Compound  Space group  System  Method  Remark  Calculated direct band gap [eV]  experiment
Si2Ge2H  -  sheet, with Br for the outermost H  HSE06@PBE  -  1.300  -
BiSb3Se2Te4  Cm  sheet, 2 layers  PBE+D3(BJ)  -  0.464  -
SnHfO3  R-3  sheet, 2 layers  HSE06@PBE  -  4.374  -
AsFe₂S₂Sb  Pc  (010) face, 17.4 Å film  DFT (LDA)  doubtful  0.290  -
β-N₄Si₃  -  (0001) face, 7.3 Å film  PBE0@PBE  -  4.088  bulk N4Si3 (Fd-3m): band gap = 5.05 eV
CuIInP  R3m  (11-20) face, 10.3 Å film  DFT-PBE  -  0.953  -
W3MoS6Se2  Cm  sheet, 1 layer  HSE06@PBE  -  2.321  -
BP  P6₃/mmc  two-dimensional crystal, 3 layers  DFT (r2SCAN)  -  0.338  BP (F-43m): smallest direct gap = 4.25 eV (film, photo- and electroreflectance)
InGa2As3  Imm2  (100) surface, 6.1 Å film  HSEsol  -  1.304  -
BaS  -  (110) slab, about 11 Å thick, with Pb for the outermost Ba  HSE06@PBE  -  1.316  -
Al₂As₄In₃Sb  R3m  (11-20) face, 4.3 Å film  PBE+D3  -  1.753  -
monoclinic ClKO₃  P2₁/m  (010) face, 5.6 Å film  PBE0@PBE  -  7.757  bulk ClKO3 (P21/m): band gap = 8.0 eV (reflection and photoemission yield spectra)
BaF₈PbSn₂  C2/m  -  HSE06@PBE  -  5.136  -
O₅Ta₂  Cmmm  -  HSE06@PBE  -  4.502  O5Ta2 (Amm2): band gap = 4.0 eV (powder, diffuse reflectance)
CdMgSe₅Zn₃  Imm2  (100) face, 8.2 Å film  HSEsol  -  2.696  -
NaAgCl2  P4/mmm  (110) surface, 8.3 Å film  HSE06@PBE  -  4.550  -
Ag₃BiIn₂O₆  C2/m  (010) face, 10.2 Å film  PBEsol+D3(BJ)  -  1.699  -
β-Cu2HgI4  I-42m  -  DFT (r2SCAN)  -  0.880  Cu2HgI4 (I-42m): band gap = 1.96 eV (film, optical measurement)
SnGeSSe  Pmc21  sheet, 2 layers  rev-vdW-DF2  -  1.268  -
Be₂CdHgS₄  P3m1  (11-20) face, 9.3 Å film  PBE+D3(BJ)  -  1.625  -
AlGa5As6  Cm  (010) surface, 6.1 Å film  HSE06@PBE  -  1.186  -
S₃Ti  P2₁/m  two-dimensional crystal, 2 layers  optB88-vdW  -  0.344  bulk S3Ti (P21/m): band gap = 1.0 eV
CdO₄Zn₃  P3m1  (11-20) face, 8.2 Å film  PBE+D3  -  0.999  CdO4Zn3 (alloy, P63mc): band gap = 2.46 eV (film, near-band-edge luminescence)
CdI₂  R-3m  two-dimensional crystal, 3 layers  PBE+D3(BJ)  -  2.466  CdI2 (P63mc): smallest direct gap = 3.8 eV (at an unstated temperature, by optical reflectivity, on a single crystal)
Mo₂SeTe₃  Pmn2₁  -  hybrid DFT (HSE06)  -  1.298  -
Ga₂InP₃  Cmc2₁  -  HSE06@PBE  -  1.884  -
AgLiCl2  R-3m  -  HSE03  -  4.250  -
O₄SiSn  Pmn2₁  (100) face, 8.9 Å film  HSE06@PBE  -  2.232  -
Al₂InP₃  P3m1  (11-20) face, 7.9 Å film  PBE+D3(BJ)  -  1.587  -
LaMg₂O₆Ta  R-3  (11-20) face, 5.6 Å film  RPBE  -  3.686  -
tetradymite-type Sb2SeTe2  R-3m  sheet, 2 layers  PBEsol+D3  -  0.448  bulk Sb2SeTe2 (R-3m): band gap = 0.34 eV (296 K, optical transmission)
2H-AsIn  -  (10-10) face, 3.8 Å film  hybrid DFT (HSE06)  -  2.011  AsIn (wurtzite, P63mc): band gap = 0.48 eV (nanostructure, 10 K, polarized photocurrent spectroscopy)